Simulation summary

Al2IrHf (010) surface [Cmcm, no. 63], film 9.6 angstroms in thickness / rev-vdW-DF2 / theoretical bandgap energy 0.0 eV
SnZrS2Te2 [Pm, no. 6], 2D form, 3-layer stack / HSEsol / theoretical bandgap energy 0.0 eV
AlGeO3 [P-31m, no. 162] / DFT-r2SCAN / theoretical bandgap energy 4.1 eV
Ag3AuMg (010) surface [Cmcm, no. 63], film 10.4 angstroms in thickness / DFT-PBEsol / theoretical bandgap energy 0.0 eV
Zn10Au3PdMg2 [Cm, no. 8] / DFT-HSE06 / theoretical bandgap energy 0.0 eV
Ti3ZrO [Pm-3m] / DFT-PBEsol / theoretical bandgap energy 0.0 eV
HgBeS2 [Pmn21, no. 31] / DFT-HSE06 / theoretical bandgap energy 2.0 eV
Bi2Au3Mg8 (010) surface [Cmmm, no. 65], film 7.3 angstroms in thickness / DFT-HSE06 / theoretical bandgap energy 0.0 eV
Rh2ZrHf3 [P4/mmm, no. 123] / r2SCAN+D3(BJ)+SOC / theoretical bandgap energy 0.0 eV
CsVSSe2 [P-1] / DFT-HSE06 (remark: doubtful: the cell's symmetry or starting geometry may have kept it from a lower structure) / theoretical bandgap energy 0.9 eV
Mg2LaZn2, (100) film, about 9 Å thick (on the ordered crystal's own axes) / HISS / theoretical bandgap energy 0.0 eV
BaCaTe4 [P4/nbm], (100) surface, 13.8 Å film / DFT-HSE06 / theoretical bandgap energy 1.5 eV
Sb2S3 (diantimony trisulfide) [P-1, no. 2], 2D form, 2-layer stack / rVV10 / theoretical bandgap energy 1.9 eV; vs experimental value: bulk Sb2S3 (orthorhombic stibnite, Pnma): band gap 1.7 eV (single crystal, optical absorption)
AgCd2AlS4 [I-42m], (100) surface, 8.6 Å film / DFT (LDA) / theoretical bandgap energy 1.1 eV
Ni3PdPt2 (11-20) surface [P3m1, no. 156], film 4.0 angstroms in thickness / PBEsol+DMFT / theoretical bandgap energy 0.0 eV
K3H2F (100) surface [Immm, no. 71], film 5.8 angstroms in thickness / HISS / theoretical bandgap energy 3.7 eV